Task: estimate the DD-RSH-CAM result for titanium orthosilicate (Cmmm, no. 65) (+1.5% shear strain between [010] and [001]).
Answer: calculated minimum direct band gap 3.693 eV

Q: What does hybrid DFT (HSE06) give for ordered In0.4Al0.6As (I-4m2, no. 119) (at 3 GPa)?
A: The calculated minimum direct band gap is 1.943 eV.

Q: What does SCAN give for BVO4 (I-4, no. 82)?
A: The calculated minimum direct band gap is 3.288 eV.

Task: estimate the r2SCAN+rVV10 result for GeAs4STe6 (P-3m1, no. 164).
Answer: calculated minimum direct band gap 0.475 eV

Task: estimate the DFT-PBEsol result for YSeO3F (P21/m).
Answer: calculated minimum direct band gap 3.995 eV

Q: What does hybrid DFT (HSE06) give for NaBa2TaO5 (Immm, no. 71)?
A: The calculated minimum direct band gap is 4.398 eV.

Q: What does hybrid DFT (HSE06) give for Cs2LaLuS4 (P-3m1, no. 164)?
A: The calculated minimum direct band gap is 3.533 eV.

Q: What does r2SCAN+D3(BJ)-ATM give for 2H delafossite YCuO2 (+0.8% uniaxial strain along [0001])?
A: The calculated minimum direct band gap is 3.030 eV.

Task: estimate the HSEsol result for 2H-tungsten diselenide (P63/mmc, no. 194) (-3% uniaxial strain along [11-20]).
Answer: calculated minimum direct band gap 2.101 eV
Experimentally, unstrained WSe2 (P63/mmc) has a smallest direct gap of 1.62 eV (300 K, piezoreflectance).

Task: estimate the hybrid DFT (HSE06) result for MnAlSn (Pnma) (+0.8% biaxial strain in the (001) plane).
Answer: calculated minimum direct band gap 1.897 eV, energy relative to the unstrained structure 1.152 meV/atom and average in-plane normal stress (+ tensile, − compressive) 1.480 GPa

Q: What does r2SCAN0 give for Zn2HgPI3 (Pm, no. 6)?
A: The calculated minimum direct band gap is 3.387 eV.

Task: estimate the hybrid DFT (HSE06) result for Sr2ScAgO4 (P4/mmm) (on the lattice of Ba2ScAgO4).
Answer: calculated minimum direct band gap 3.264 eV

Q: What does DFT-PBEsol give for ordered Sc0.625Al0.375N (P4mm, no. 99)?
A: The calculated minimum direct band gap is 0.151 eV.

Q: What does hybrid DFT (HSE06) give for RbK2ReO4 (I-4, no. 82) (+1.6% biaxial strain in the (001) plane, other dimensions held)?
A: The calculated minimum direct band gap is 3.423 eV, the energy relative to the unstrained structure is 2.977 meV/atom and the average in-plane normal stress (+ tensile, − compressive) is 1.422 GPa.

Q: What does DD-PBE0 give for Mg3Zn4Se7 (R3)?
A: The calculated minimum direct band gap is 3.073 eV.

Q: What does HSE06@PBE give for Rb2NaRhF6 (Fm-3m)?
A: The calculated minimum direct band gap is 4.375 eV.